InGa<sub>4</sub>Sb<sub>5</sub> (R3m) was studied in MACE-MPA-0 (machine-learned potential), where its formation energy from the elements equals -0.14 eV/atom.

Within DFT (PBE), laffittite (AgHgAsS<sub>3</sub>) is found to have a formation energy from the elements of -0.12 eV/atom.

In5P2As3 (R3m) was studied in DFT (LDA) (remark: doubtful: it includes the strain energy of another functional's geometry), where its formation energy from the elements equals -0.19 eV/atom.

ZrCo6Ge4Si2 (P-6m2) was studied in PET-OMat-S (machine-learned potential), where its formation energy from the elements equals -0.43 eV/atom.

YGaN<sub>2</sub> (R-3m) was studied in rev-vdW-DF2, where its formation energy from the elements equals -0.97 eV/atom.

In<sub>2</sub>AlGaSb<sub>4</sub> (P3m1) was studied in DFT (PBEsol), where its formation energy from the elements equals -0.06 eV/atom.

Within DFT (PBE), MnP-type IrSi (Pnma) is found to have a formation energy from the elements of -0.68 eV/atom. When IrSi (Pnma) is measured, the formation enthalpy is -128 kJ/mol, or -0.661 eV/atom (298 K).

Within DFT (PBEsol), zinc(II) sulfide (P3m1) is found to have a formation energy from the elements of -0.81 eV/atom. In the lab, ZnS (sphalerite, F-43m) shows a formation enthalpy of -205.98 kJ/mol (298.15 K).

Ag2SbPS4 (C2/m) was studied in DFT (PBE) (remark: doubtful: it includes the strain energy of another functional's geometry), where its formation energy from the elements equals -0.01 eV/atom.

ScCr<sub>5</sub>Sn<sub>2</sub>C<sub>2</sub> (I4/mmm) was studied in DFT (PBE), where its formation energy from the elements equals -0.02 eV/atom.

Within TPSS, TaTiCSi (R3m) (remark: doubtful: it includes the strain energy of another functional's geometry) is found to have a formation energy from the elements of -0.64 eV/atom.

Within AM05, SrCu4CTe (R3m) is found to have a formation energy from the elements of 0.20 eV/atom.

Ge<sub>4</sub>WSnO<sub>8</sub> (P2/m) was studied in DFT (PBEsol), where its formation energy from the elements equals -1.39 eV/atom.

WMoS3O (Imm2) was studied in TPSS (remark: doubtful: it includes the strain energy of another functional's geometry), where its formation energy from the elements equals -0.61 eV/atom.

Within MACE-MPA-0 (machine-learned potential), ThNi<sub>2</sub> (P6/mmm) is found to have a formation energy from the elements of -0.43 eV/atom.

hafnium titanate (P-4m2) was studied in DFT (r2SCAN), where its formation energy from the elements equals -3.52 eV/atom. Experiment gives HfTiO4 (orthorhombic alpha-PbO2 type, disordered, Pbcn) a formation enthalpy of -2034 kJ/mol (powder, 298 K, oxide-melt solution calorimetry with tabulated oxide enthalpies).

Within PET-OMat-S (machine-learned potential), Cd<sub>3</sub>S<sub>2</sub>Te (P3m1) is found to have a formation energy from the elements of -0.54 eV/atom.

B6P5N (P31m) was studied in MACE-MPA-0+D3(BJ) (machine-learned potential), where its formation energy from the elements equals -0.37 eV/atom.

Within PBE+U, Ba<sub>2</sub>VGa<sub>3</sub>O<sub>8</sub> (P2<sub>1</sub>) is found to have a formation energy from the elements of -2.62 eV/atom.

Within rev-vdW-DF2, Sn<sub>3</sub>Pb<sub>3</sub>C<sub>4</sub>Ge<sub>2</sub> (P3m1) is found to have a formation energy from the elements of 0.95 eV/atom.

HfSiC<sub>2</sub> (P-4m2) was studied in DFT (r2SCAN) (remark: doubtful: it includes the strain energy of another functional's geometry), where its formation energy from the elements equals -0.13 eV/atom.

Rb3CrSi2O7 (C2/c) was studied in PBE+U, where its formation energy from the elements equals -2.62 eV/atom.

Within DFT (PBE), HgBe<sub>2</sub>STe<sub>2</sub> (P3m1) is found to have a formation energy from the elements of -0.26 eV/atom.

Within WC, zinc-blende gallium(III) arsenide (F-43m) is found to have a formation energy from the elements of -0.33 eV/atom. Experimentally, it has a formation enthalpy of -71 kJ/mol (298 K).

Ca4SnBi (P4mm) was studied in DFT (PBE), where its formation energy from the elements equals -0.63 eV/atom.

Within PET-OMat-S (machine-learned potential), GaB2AsSb2 (Imm2) is found to have a formation energy from the elements of 0.18 eV/atom.

Na<sub>2</sub>TaNbO<sub>6</sub> (P4/mmm) was studied in r²SCAN+rVV10 (remark: doubtful: it includes the strain energy of another functional's geometry), where its formation energy from the elements equals -2.87 eV/atom.

Within DFT (r2SCAN), Fe<sub>2</sub>NiB<sub>3</sub> (Cmcm) (remark: doubtful: it includes the strain energy of another functional's geometry) is found to have a formation energy from the elements of -0.23 eV/atom.

Within DFT (PBEsol), AgIn<sub>2</sub>Sn (R3m) is found to have a formation energy from the elements of 0.05 eV/atom.

Nb<sub>2</sub>CAs MAX phase was studied in DFT (r2SCAN), where its formation energy from the elements equals -0.79 eV/atom.

Within SevenNet-l3i5 (machine-learned potential), stannite-type Cu<sub>2</sub>HgGeS<sub>4</sub> is found to have a formation energy from the elements of -0.29 eV/atom.

PdNiSi<sub>2</sub> (Pmc2<sub>1</sub>) was studied in DFT (PBE), where its formation energy from the elements equals -0.51 eV/atom.